Simulation summary

Compound; Symmetry; Method; Volume per atom [Å³ per atom]; lab value
zinc-blende SnGe; -; GFN1-xTB (tight binding); 28.3; -
In3AlAs4; Pmm2; PBE; 28.0; -
GeCSi2O8; P3; PBE; 14.1; -
Sr2AuC; Cmcm; MACE-MPA-0 (machine-learned potential); 26.5; -
Ba2SnPbTi4O12; Amm2; SevenNet-l3i5 (machine-learned potential); 14.8; -
Li; Fm-3m; r2SCAN; 21.1; volume = 21.35 Å³/atom (diffraction)
MoReSe4; Pmma; PBE+D3(BJ); 19.4; -
CdZn4SSe4; Imm2; PET-MAD-S 1.6+D3(BJ) (machine-learned potential); 22.8; -
HfZrO4; I41/a; PBEsol; 11.0; -
NbAsP; Cm; PET-MAD-S 1.6 (machine-learned potential); 17.2; -
fluorite-type CoSi2; -; PBEsol; 12.5; volume = 12.87 Å³/atom (diffraction)
Y2TaNbO8; C2; SevenNet-l3i5 (machine-learned potential); 12.7; -
OsSbSe; P2_1/c; PET-OMat-S (machine-learned potential); 20.6; -
AuCuIn4; I422; PET-MAD-S 1.6 (machine-learned potential); 20.9; -
Al4GaAs5; Cm; PET-MAD-S 1.6+D3(BJ) (machine-learned potential); 22.6; -
Ir2RhAl3; P-3m1; PBE; 13.7; -
K2TaNbO6; R3m; PBE; 13.2; -
YAlO3; R-3c; PW91; 10.3; YAlO3 (P63/mmc): volume = 12.34 Å³/atom (diffraction)
ZrTiO4; P2/c; PET-OMat-S+D3(BJ) (machine-learned potential); 12.9; -
Pb4SnS2Te3; R-3m; MACE-MPA-0 (machine-learned potential); 31.5; -
In4SbAs3; P-43m; revPBE; 32.1; -
In2NAs; P-4m2; PET-OMat-S (machine-learned potential); 22.1; -
antipolar orthorhombic HfO2; -; PBE; 11.5; volume = 11.04 Å³/atom (diffraction)
MnBi; P6_3/mmc; PBEsol; 21.9; volume = 24.50 Å³/atom (diffraction)